Q: What does PBEsol give for Zn2OSe (I-42d)?
A: The E_f is -0.98 eV per atom.

Task: estimate the GW (G₀W₀@PBE) result for CClN (Pmmn) (at 3 GPa).
Answer: calculated band gap 8.46 eV

Task: estimate the r2SCAN result for CoPS (Pmn21) (-1% uniaxial strain along [100]).
Answer: atomic volume 13.4 Å³ per atom

Q: What does HISS give for SiGeCl4 (Pmn21) (+2% biaxial strain in the (100) plane)?
A: The calculated band gap is 3.25 eV.

Task: estimate the HSE06 result for IrMg4Rh3 (R-3m).
Answer: atomic volume 14.7 Å³ per atom

Task: estimate the MACE-MPA-0 (machine-learned potential) result for ZrCu2Ga2 (I4/mmm).
Answer: atomic volume 15.8 Å³ per atom

Task: estimate the WC result for BeTe2Zn (Pmn2_1) (remark: doubtful: it includes the strain energy of another functional's geometry).
Answer: energy relative to the P-4m2 phase -6.42 meV atom⁻¹

Q: What does PBEsol give for ordered Rb0.5K0.5Sr0.75Ca0.25As (Fmm2) (remark: doubtful)?
A: The orientationally averaged electronic relative permittivity εr,∞ is 6.133 and the n_avg (long-wavelength limit, mean over directions) is 2.477.

Q: What does r2SCAN give for CaMg2La (Fm-3m)?
A: The atomic volume is 31.4 Å³ per atom.

Task: estimate the PET-OMat-S (machine-learned potential) result for AgAuRuV (Pmmm).
Answer: frequency of the lowest Γ-point optical mode (negative values denote imaginary frequencies) -74.62 cm-1

Q: What does r2SCAN give for lithium orthoniobate (I4/mmm) (at 9 GPa)?
A: The atomic volume is 8.3 Å³ per atom.
In the lab, Li3NbO4 (C2/m) at ambient pressure shows a volume of 9.48 Å³/atom (300 K, diffraction).

Task: estimate the HSE06 result for ordered Mg0.5Zn0.5Se (Pna2_1).
Answer: bulk modulus B0 55 GPa